Simulation summary

chromium arsenate in I4_1md, tetragonal was studied in r2SCAN+U, where its elastic shear modulus equals 122 GPa and its Young's modulus of elasticity equals 309 GPa.
LaCoO3 in Pnma was studied in DFT-PBEsol, where its energy width W of the d bands nearest the Fermi level equals 4.24 eV, its maximum hopping amplitude t_max of the frontier d bands equals 0.512 eV and its spread of the on-site energies of the frontier d orbitals equals 1.76 eV.
intermetallic Co2FeGa in Fm-3m, cubic (transition: Curie) was studied in PBE disordered spins, mean field, where its mean-field Curie temperature from disordered local moments equals 1225 K.
Within DFT-PBE, Rh4CdSbAs2 in P4/mmm, tetragonal is found to have a total magnetic moment per atom of 0.00 μB/atom.
samarium osmium silicide (SmOsSi3) in I4mm, tetragonal was studied in DFT-PBE, where its ΔHf equals -0.61 eV per atom.
Within r2SCAN+rVV10, Th2N2Te in I4/mmm, tetragonal is found to have an energy above the convex hull of competing phases of -360 meV atom⁻¹.
Within the RPA on the volume (on PBEsol's orbitals), potassium sodium aluminum phosphide (K2NaAlP2) in Ibam, orthorhombic is found to have a RPA equilibrium volume of 24.85 Å³ per atom.
Within a Pourbaix diagram (r2SCAN+U, with tabulated energies of ions and oxides), Cs3Co2O5 in Cm (pH: 7) is found to have a Pourbaix decomposition energy at pH 7 and 1.23 V of 0.57 eV per atom, an atomic fraction lost to dissolution or gas evolution at pH 7 and 1.23 V (excluding O and H) of 60 % and a volume of O-bearing solid corrosion products normalized to the volume of material consumed (pH 7, 1.23 V) of 0.3.
Within r2SCAN+rVV10, Mg2Cd2O3(OH)2 in P-3m1 is found to have a total magnetic moment per atom of 0.00 μB/atom.
Within r2SCAN+rVV10, intermetallic CsAg in Pm-3m, cubic is found to have a D_calc of 4.89 g/cm3, an energy above the convex hull of competing phases of 139 meV atom⁻¹, an E_coh per atom of 1.83 eV per atom and a density of states at the Fermi energy of 0.03 per eV per atom.
Within hybrid DFT (HSE06), stannous chloride in Pmn2_1, orthorhombic is found to have a calculated E_gap of 3.79 eV. In the lab, SnCl2 (Pnma) shows a band gap of 3.9 eV (300 K, diffuse reflectance).
Within DFT-PBE, intermetallic SrCu4Sn2 in I4/mcm, tetragonal is found to have a ΔHf of -0.22 eV per atom.
samarium oxide in P6_322, hexagonal was studied in hybrid DFT (HSE06) (remark: 4f levels left out), where its calculated smallest direct gap equals 3.89 eV. Experiment gives Sm2O3 (cubic, Ia-3) a band gap of 5.0 eV.
ScRhAs in F-43m was studied in DFT (r2SCAN), where its D_calc equals 6.73 g/cm3, its E_coh per atom equals 5.14 eV per atom and its density of states at the Fermi energy equals 0.84 per eV per atom.
lanthanum nickel gallium oxide (La2NiGaO6) in C2/m, monoclinic (double counting: following, kelvin: 600) was studied in PBEsol+DMFT at 600 K, where its relative spectral weight of the magnetic ions at the poorer edge of that gap equals 0.0 %.
Within r2SCAN+U, Cs3NiO2(O2)2 in P-1 is found to have a largest site-resolved magnetic moment of 0.81 μB, a saturation magnetic polarisation Js of 0.15 T and a min(E_non-FM) − EFM of 2 meV per magnetic atom.
Within hybrid DFT (HSE06), Lu2N2(CN2)3 in P6/mmm, hexagonal is found to have a calculated smallest direct gap of 4.32 eV.
V4Os2BeGe in Pm was studied in DFT (r2SCAN), where its atomic volume equals 12.8 Å³ per atom.
MgCuP in Pnma was studied in DD-r2SCANH with spin-orbit coupling, where its calculated E_gap equals 0.53 eV.
Li2(BF4)F in I4_1/amd, tetragonal was studied in DFT (r2SCAN), where its total magnetic moment per atom equals 0.00 μB/atom.
rubidium chromium tin chloride (Rb2CrSnCl6) in I4/m, tetragonal was studied in r2SCANh, where its Eg (r2SCANh) equals 1.89 eV and its difference between the direct and fundamental band gaps (r2SCANh) equals 0.03 eV.
cesium tetraiodoferrate(III) in I4_1/a, tetragonal was studied in r2SCAN+U+rVV10, where its total magnetic moment per atom equals 0.00 μB/atom.
Within DFT (r2SCAN), intermetallic Li2Mn4Au3 in Amm2, orthorhombic is found to have an atomic volume of 15.6 Å³ per atom.
cesium lithium sulfide (CsLiS) in P2_13, cubic was studied in DFT (r2SCAN), where its atomic volume equals 27.0 Å³ per atom.